Computed values

1. alpha-silver gallium oxide (space group R-3m), +2% [11-20] uniaxial strain: HSE06 calculated minimum vertical band gap 3.407 eV, ΔE vs. the undeformed cell 2.998 meV per atom, uniaxial tensile stress (negative in compression) 3.905 GPa [observed: unstrained AgGaO2 (Pna21): band gap = 2.2 eV (powder)]